First-principles data

* (11-20) ordered Hf0.5Zr0.5Se2 surface (#166), 5.0 Å thick layer: GGA-PBE work function 4.7 eV
* LiRuGa2, (110) thin film, ~11 Å thick: SCAN work function 4.3 eV
* (001) cubic palladium diselenide surface, 6.2 Å thick layer: optB86b-vdW work function 5.3 eV; vs experiment: PdSe2 (puckered pentagonal layered, Pbca): work function = 4.88 eV (film, 20 layers, Kelvin probe force microscopy)
* (0001) TaSi surface (#194), 9.8 Å thick layer: GGA-PBEsol work function 4.6 eV